CuSO4 in F-43m / GGA-PBE / D_calc 2.143 g/cm3 / mean nearest-neighbor separation 1.560 angstrom / a 7.909 angstrom / mean Cu-site bond distance (CN = 4) 1.942 angstrom [experimental value: CuSO4 (chalcocyanite, Pnma): density 3.902 g/cm³ (synthetic, from X-ray cell)]
NbO2 in R-3m / PBE+D3(BJ) / wavenumber of the lowest-lying optical phonon at the Brillouin zone centre (negative if imaginary) 197.2 cm⁻¹
ordered Si0.5Ge0.5 in P-6m2 / GFN1-xTB (tight binding) / stiffness matrix element C44 28.75 GPa
ZnSnO3 in C2/m, +2% axial strain in the [010] direction / HSE06@PBE / theoretical lowest direct band-gap energy E_dir 2.509 eV [experimental value: unstrained ZnSnO3 (R-3): band gap 3.7 eV (powder, optical absorption)]
ordered AlP0.5As0.5 in R3m / GGA-PBE / V/N 22.4 A^3/atom
ordered Hf0.25Ti0.75Si in Pmmm, +6.75% shear, axes [001] and [100] / GGA-PBEsol / density of electronic states g(E) within roughly 0.2 eV on either side of the Fermi level 0.562 states/eV per atom / E_strain 32.91 meV/atom / τ_shear 10.55 GPa
CaCdSn in P-62m / GGA-PBEsol / a 7.556 angstrom / c-axis length 4.623 angstrom / D_calc 5.911 g/cm3 / mean nearest-neighbor separation 3.007 angstrom [experimental value: a = 7.632, c = 4.7 Å]
PbHgSe2 in P3m1 / GGA-PBEsol / ΔE_f -0.22 eV atom⁻¹
MnFeCo3Ni3 in P-4m2 / r2SCAN meta-GGA / V/N 11.2 A^3/atom
Al in Fm-3m / GGA-PBE / bulk modulus 78 GPa [experimental value: bulk modulus 72 GPa (fcc, isothermal)]
TaMoSe3Te in P3m1 / PBE+D3(BJ) / ΔE_f -0.64 eV atom⁻¹
Ge3N4 in P31c / GGA-PBE / electron effective mass 0.24 m_0